Computed values

Calculations on Sn2AuPd2Cu (space group No. 164) with r2SCAN yield a lattice constant a of 4.630 Å, a lattice constant c of 5.537 Å, a density of 11.48 g/cm³, a mean distance to the nearest neighbour of 2.712 Å, a shortest distance from Sn to its first shell of neighbours of 2.683 Å and a longest distance from Sn to its first shell of neighbours of 3.075 Å.

As measured, unstrained Ge2As2Te5 (trigonal, P-3m1) has a = 4.084, c = 17.01 Å and a density of 6.3 g/cm³ (X-ray density). Calculations on Ge2As2Te5 (space group P-3m1) (+2.4% biaxial strain in the (0001) plane) with rev-vdW-DF2 yield a lattice constant a of 4.250 Å, a lattice constant c of 16.24 Å, a density of 6.098 g/cm³, a mean distance to the nearest neighbour of 2.945 Å, a shortest distance from As to its first shell of neighbours of 2.885 Å and a longest distance from As to its first shell of neighbours of 3.054 Å.

Experiment gives LiBO2 (P21/c) at ambient pressure a density of 2.18 g/cm³. Experiment gives LiBO2 (monoclinic, infinite BO2 chains, P21/c) a = 5.853, b = 4.346 Å (single crystal, P2_1/c setting, single-crystal XRD, on the paper's own axes). Calculations on LiBO2 (space group No. 14) (pressurized to 4 GPa) with PBEsol yield a lattice constant a of 5.955 Å, a lattice constant b of 4.339 Å, a lattice constant c of 5.973 Å, a density of 2.474 g/cm³, a mean distance to the nearest neighbour of 1.487 Å and a shortest distance from B to its first shell of neighbours of 1.329 Å.

With PBE0@PBE, we obtain for GeSi2O6 (space group C222) (+2.4% biaxial strain in the (100) plane) a computed smallest direct gap of 7.096 eV.

Calculations on R-Nb2O5 (space group C2/m) (+1% uniaxial strain along [010]) with PBEsol yield a longest distance from Nb to its first shell of neighbours of 2.175 Å and a mean transverse strain of -0.297 %.

With MACE-MPA-0 (machine-learned potential), we obtain for Zr3Si3N8 (space group No. 146) (-3% equibiaxial strain in (0001)) an energy relative to the unstrained cell of 18.38 meV/atom and a mean in-plane stress, positive in tension of -8.639 GPa.

With PBEsol, we obtain for α-GeTe (space group No. 160) (uniaxial strain ε = +0.5% along [11-20]) a lowest optical phonon at the zone centre (negative if imaginary) of 68.17 cm⁻¹.

With PBE, we obtain for RuAlTi2O6 (space group No. 146) a net moment of 0.10 μB per atom.

With PBEsol, we obtain for CsRbSnI6 (space group F-43m) (-0.75% biaxial strain in the (111) plane) an energy relative to the unstrained cell of 0.393 meV/atom and a mean in-plane stress, positive in tension of -0.204 GPa.

Measurements on SnCdAs2 (I-42d) find a transverse speed of sound of 2.06 km/s and a Debye temperature of 234.4 K (T -> 0 K). With r2SCAN+D3(BJ), we obtain for SnCdAs2 (space group No. 166) a longitudinal speed of sound in a polycrystal of 4.097 km/s, a transverse speed of sound in a polycrystal of 2.126 km/s and an elastic Debye temperature of 251.4 K.

Calculations on Ga (space group No. 64) (-0.5% equibiaxial strain in (100)) with PBE yield a density of states within about 0.2 eV of the Fermi level of 0.230 states/eV per atom and a mean Fermi velocity of 7.600 10⁵ m/s.

With PBE+D3(BJ), we obtain for AuAgTe4 (space group P2/c) (-4.5% biaxial strain in the (100) plane, other dimensions held) (remark: doubtful) an energy relative to the unstrained cell of 21.69 meV/atom.

Calculations on Ca3O2Se (space group No. 139) with MACE-MPA-0 (machine-learned potential) (remark: without LO-TO splitting) yield a top optical phonon of 392 cm⁻¹.

Calculations on PdPb2 (space group I4/mcm) with r2SCAN yield a density of states within about 0.2 eV of the Fermi level of 0.465 states/eV per atom.

With PBE, we obtain for Li2PbIn (space group I4/mmm) a volume of 21.3 Å³ per atom.

With PBE+D3(BJ), we obtain for Mo2TiWTe8 (space group No. 6) (+1.5% equibiaxial strain in (010)) a computed band gap of 0.00 eV.